Simulation summary

Lu₂TcAl intermetallic (space group Fm3̄m); r2SCAN+rVV10; volume per atom 19.8 A^3/atom
sodium hydrogen sulfide (space group R3m); rev-vdW-DF2; volume per atom 16.9 A^3/atom
Mg3ZrHg5 (space group I4mm); r2SCAN+rVV10; volume per atom 20.5 A^3/atom
Bi₂TeCl (space group R3̄m); r2SCAN+rVV10; volume per atom 33.7 A^3/atom
tungsten(VI) dichloride dioxide (space group Imm2); r2SCAN+D4; volume per atom 20.8 A^3/atom
scandium zirconium cobalt silicide (ScZrCo₄Si₄) (space group P4/mmm); r²SCAN; volume per atom 13.3 A^3/atom
lithium yttrium sulfide (LiYS₂) (space group P3m1); r²SCAN; volume per atom 22.3 A^3/atom
LaSnSbO6 (space group P312); r²SCAN; volume per atom 14.3 A^3/atom
MgRh₆Ir intermetallic (space group Fm3̄m); r²SCAN; volume per atom 13.9 A^3/atom
chloromagnesite (magnesium dichloride); r2SCAN+rVV10; volume per atom 22.1 A^3/atom; vs measured: volume = 21.88 Å³/atom (diffraction)
Sr₄Ga₃GeN₂ (space group Pm); r2SCAN+rVV10; volume per atom 23.4 A^3/atom
magnesium mercury chromium oxide (MgHgCr₂O₈) (space group C2/m); r2SCAN+rVV10; volume per atom 13.2 A^3/atom
silver aluminum oxide (Ag₄AlO₂) (space group R3̄m); r²SCAN; volume per atom 13.7 A^3/atom
Ca₄GeS₅ (space group Imm2); HSE06; volume per atom 22.8 A^3/atom
KNN (space group R3); r2SCAN+rVV10; volume per atom 12.5 A^3/atom
sodium magnesium antimonide (NaMgSb) (space group P4/nmm); r²SCAN; volume per atom 27.3 A^3/atom; vs measured: volume = 27.57 Å³/atom (diffraction)